DFT results

At the PBEsol level, a neutral C interstitial defect in AgBa$_2$Cu (P-1, No. 2) (pure-element reservoirs, 32-atom supercell) shows a formation energy of 1.7 eV.
According to MS1, Hg$_3$Se$_4$Te$_4$Zn$_5$ (Cm, No. 8) has a calculated band gap of 0.0 eV.
At the HSE12 level, BaAu2 (I41/amd) shows a calculated band gap of 0.0 eV.
At the WC level, a (11-20) film of RbMgCrBr6 (about 10 Å thick, with Cl for the outermost Br) shows an E$_{vac}$ − E$_{VBM}$ of 6.0 eV.
At the optB88-vdW level, Al-site Sn (next to 6 Rh and 2 Ru) in Al$_6$Rh$_5$Ru (Immm, No. 71) (1 out of 12) (remark: doubtful) shows an electronic DOS in a window of about ±0.4 eV centered on the Fermi energy of 0.294 states/eV per atom.
At the SCAN level, NPSi$_2$ (P2/m, No. 10) shows an optical absorption threshold at 10 per micron of 2.054 eV, a reflectance at 589 nm of 31.34 %, a RI at 589 nm of 3.462, an absorption index k at 589 nm of 0.510, a RI at 193 nm of 2.321 and an absorption index k at 193 nm of 1.957.
According to LDA, the (100) surface of Ti2NbGe2 (P4/mbm) (10.2 Å film) (remark: doubtful: it includes the strain energy of another functional's geometry) has a γ$_{surf}$ of 2.7 J/m^2.
At the LDA level, CoMoTiV (110) (F-43m, No. 216) (6.3 Å slab) shows an electronic DOS in a window of about ±0.2 eV centered on the Fermi energy of 1.159 states/eV per atom.
According to HSE06, La$_2$Ni$_3$Si$_2$ (001) (C2/m, No. 12) (17.8 Å slab) has a work function Φ of 3.6 eV.
According to HSE06, CaSnZn (110) (F-43m, No. 216) (7.0 Å slab) (remark: doubtful: it includes the strain energy of another functional's geometry) has a γ$_{surf}$ of 0.8 J/m^2.
At the HSEsol level, AgF$_2$Na (100) (C2/m, No. 12) (8.2 Å slab) shows a calculated lowest direct bandgap of 4.082 eV.
At the r²SCAN+D3(BJ) level, GeO$_4$Ra$_2$ (001) (I4/mmm, No. 139) (13.3 Å slab) shows a calculated lowest direct bandgap of 2.423 eV.
According to N12, PtSr$_2$Zn (100) (P2$_1$/m, No. 11) (11.5 Å slab) has a work function Φ of 2.8 eV.
At the PBEsol level, W-site Cd in D019 Ir$_3$W (1 out of 6) shows an electronic DOS in a window of about ±0.4 eV centered on the Fermi energy of 0.473 states/eV per atom.
In the lab, undoped AgMnO2 (C2/m) shows a band gap of 1.43 eV (powder, indirect optical transition). At the PBE0-1/3 level, the neutral O vacancy in AgMnO$_2$ (C2/m, No. 12) (36 atoms/cell) (remark: not the ground state) shows a calculated largest spacing between adjacent energy levels near the Fermi level of 2.120 eV, a calculated energy gap between occupied and unoccupied states of 2.120 eV, a total spin magnetic moment of the cell of 36 Bohr magnetons and a highest spin magnetic moment among all atomic sites of 3.986 Bohr magnetons.
According to HSE06, TiNiSi-type GePtTi (010) (7.7 Å slab) has a work function Φ of 4.6 eV.
At the LDA level, the neutral Y vacancy in AuBi$_2$Y (P4/mmm, No. 123) (pure-element reservoirs, 32-atom supercell) (remark: doubtful: it includes the strain energy of another functional's geometry) shows a formation energy of 2.4 eV.
At the r2SCAN level, the neutral Ru vacancy in Mo$_2$N$_4$NbRu (P3m1, No. 156) (32 atoms/cell) shows an electronic DOS in a window of about ±0.4 eV centered on the Fermi energy of 0.382 states/eV per atom.
At the r2SCAN level, B$_2$CaO$_6$Si (R-3, No. 148) shows a calculated largest spacing between adjacent energy levels near the Fermi level of 6.706 eV and a calculated energy gap between occupied and unoccupied states of 6.706 eV.
At the r2SCAN level, Cu2CdGeSTe3 (Cm) (remark: doubtful: the gap is so narrow that the bands may be inverted) shows a hole effective mass (harmonic mean over directions) of 0.156 m0.
At the HSE06 level, IrNiSb$_2$Sr (100) (P4/nmm, No. 129) (11.4 Å slab) (remark: doubtful: it includes the strain energy of another functional's geometry) shows a γ$_{surf}$ of 0.9 J/m^2.
At the MACE-MPA-0 (machine-learned potential) level, Te-site I (5-fold site) in Ba$_2$SnTe$_3$ (P-1, No. 2) (1 out of 18) shows a substitutional energy of -0.5 eV.
At the r²SCAN+rVV10 level, the (101) surface of BaCaPb (P4/nmm) (4.4 Å film) shows a γ$_{surf}$ of 0.6 J/m^2.
At the optB88-vdW level, a (100)-oriented slab of BaSb$_2$Zn$_2$ (thickness ≈ 13 Å, indices referred to the ordered cell, Cu substituted for the outermost Zn) shows a work function Φ of 3.9 eV.